| crystal | space group | system | functional | remark | result | observed |
|---|---|---|---|---|---|---|
| wurtzite AlP | - | (11-20) surface, d_slab = 3.9 Å | PET-OMAD-S+D3(BJ) (machine-learned potential) | - | γ_surf 1.08 J/m^2 | - |
| zinc-blende CuCl | F-43m | - | PBEsol | - | refractive index difference n_e − n_o 0.000 | - |
| ZrO2 | Pca21 | (100) surface, 8.0 Å film | HSE06@PBE | - | calculated minimum direct energy gap 5.625 eV | bulk ZrO2 (monoclinic, P21/c): smallest direct gap 5.3 eV (electron energy loss spectroscopy) |
| Fe | - | (111) film, about 12 Å thick, with Mo for the outermost Fe | PBEsol | doubtful | magnetic moment per atom 1.69 Bohr magnetons per atom | - |
| Co3Ge2 | P-6m2 | - | PBEsol | - | near-Fermi-level density of states (DOS, window half-width ≈ 0.2 eV) 0.939 states/eV per atom; spin polarisation in the vicinity of the Fermi level -30.95 %; largest atomic spin magnetic moment 0.780 Bohr magnetons | - |
| HfGeO4 | I4_1/a | - | HSE06@PBE | - | calculated band-gap energy 6.24 eV | - |
| Na6AsPSe8 | P-4 | - | revPBE | - | formation energy from the elements -0.77 eV atom⁻¹ | - |
| TaVC2 | P4/mmm | (110) surface, d_slab = 4.3 Å | PET-OMAD-S (machine-learned potential) | - | γ_surf 1.62 J/m^2 | - |
| SnO2 | P6_422 | - | PBE | - | formation energy from the elements -1.26 eV atom⁻¹ | SnO2 (tetragonal, P42/mnm): formation enthalpy -580.7 kJ/mol (298 K) |
| cubic SrTiO3 | Pm-3m | neutral strontium vacancy defect, 35-atom simulation cell | r²SCAN | - | calculated width of the largest electronic gap close to E_F 2.195 eV; calculated highest occupied to lowest unoccupied eigenvalue gap 0.000 eV | undoped SrTiO3 (Pm-3m): band gap 3.2 eV (298 K) |
| YNi2B2C | I4/mmm | - | PBE | - | volume 10.9 Å³ per atom | - |
| MgAl2O4 | R3m | nitrogen substitutional on oxygen (site 2 of 4), 1 of 16 replaced | PBE | - | net magnetic moment of the simulation cell (spin only) 0.999 Bohr magnetons; largest atomic spin magnetic moment 0.485 Bohr magnetons | - |